At the PET-OMat-S (machine-learned potential) level, Cs3CuF5 (P4/mbm) (+3% uniaxial strain along [110]) shows a volume of 24.0 Å^3/atom.

At the B3LYP level, orthorhombic Ba<sub>3</sub>HfTi<sub>2</sub>O<sub>9</sub> (Pmm2) shows a calculated E<sub>gap</sub> of 3.91 eV.

According to r2SCAN meta-GGA, rhombohedral LiAgTaNbO<sub>6</sub> (R3) (remark: doubtful) has a harmonic mean of the directional hole effective masses of 2.001 m₀.

At the DFT (PBEsol) level, magnetite (Fe3O4) (Fd-3m) shows a volume of 10.2 Å^3/atom. In experiments on it, the volume is 10.58 Å³/atom (diffraction).

According to HSE06 hybrid DFT, tetragonal BaMg<sub>2</sub>PAs (P4mm) has a calculated E<sub>gap</sub> of 1.81 eV.

According to DFT (PBEsol), tetragonal HfGeSi<sub>4</sub>N<sub>8</sub> (I-4) (uniaxially strained by +1.5% along [001], zero transverse strain) (remark: doubtful) has a harmonic mean of the directional hole effective masses of 2.411 m₀.

According to r2SCAN meta-GGA, hcp Na has an average DOS within approximately ±0.2 eV of the Fermi level of 0.456 states/eV per atom and a Fermi-surface average of v<sub>F</sub> of 10.91 10⁵ m/s.

At the DFT (PBE) level, tetragonal LuTaO<sub>4</sub> (P-4m2) shows a crystal density of 10.39 g/cm³, a length of lattice vector a of 3.550 Å and a unit-cell edge length c of 5.324 Å. Experiment gives LuTaO4 (phase not stated) a density of 9.75 g/cm³.

According to PET-OMat-S (machine-learned potential), MnCo7 (P4/mmm) (-2.4% biaxial strain in the (001) plane) has a strain energy per atom of 8.810 meV atom⁻¹ and a ⟨σ<sub>∥</sub>⟩ (tension positive) of -5.361 GPa.

At the DFT (PBE) level, orthorhombic Na<sub>2</sub>KS<sub>3</sub> (Amm2) shows a harmonic mean of the directional hole effective masses of 1.429 m₀.

At the DFT-LDA level, AlIn3NSb3 (R3m) shows a calculated E<sub>gap</sub> of 0.00 eV.

At the optB88-vdW level, BN (F-43m) (at 3 GPa) shows a m<sub>e</sub>* of 0.39 m₀.

According to PBE+D3(BJ), hexagonal BiVO<sub>2</sub>Se<sub>2</sub> (P-6m2) has a crystal density of 7.542 g/cm³, an average distance from each atom to its closest neighbor of 2.496 Å, a length of lattice vector a of 2.955 Å, a unit-cell edge length c of 13.10 Å and a mean distance d<sub>avg</sub> of the 6 nearest atoms from the Bi site of 2.955 Å.

According to DFT (PBE), a 2D sheet of ordered Ge<sub>0.5</sub>Sn<sub>0.5</sub>I<sub>2</sub> (biaxial in-plane strain ε = -1.5%) has an ionisation energy of 5.73 eV.

At the DFT (PBE) level, orthorhombic ordered Si<sub>0.5</sub>Sn<sub>0.5</sub> (Amm2) shows an average DOS within approximately ±0.2 eV of the Fermi level of 0.416 states/eV per atom.

At the r2SCAN meta-GGA level, Mg4HfSiO8 (F-43m) (remark: doubtful) shows a harmonic mean of the directional hole effective masses of 2.747 m₀.